Simulation summary

Crystal	Symmetry	System	Method	Result	experiment
monoclinic HfZr2TiSi4	Pm	under biaxial strain of +2.4% in the (100) plane	PBEsol	maximum distance from Zr to its first-shell neighbors 2.937 Å; strain component in the direction normal to (100) -1.224 %	-
orthorhombic TiRuIr2O8	Pmmm	-	MACE-MPA-0 (machine-learned potential)	enthalpy of formation -1.5 eV per atom	-
cubic lead zirconium oxide	-	at p = 8 GPa	PBE	cell volume per atom 14 Å³ per atom	PbZrO3 (Pbam) at ambient pressure: volume 14.25 Å³/atom (300 K, diffraction)
cubic Sr2GaSbO6	Fm-3m	-	GW (G0W0@PBE)	calculated VBM–CBM gap 2.7 eV	Sr2GaSbO6 (B-site ordered tetragonal double perovskite, I4/m): band gap 3.83 eV (powder, 300 K, diffuse reflectance)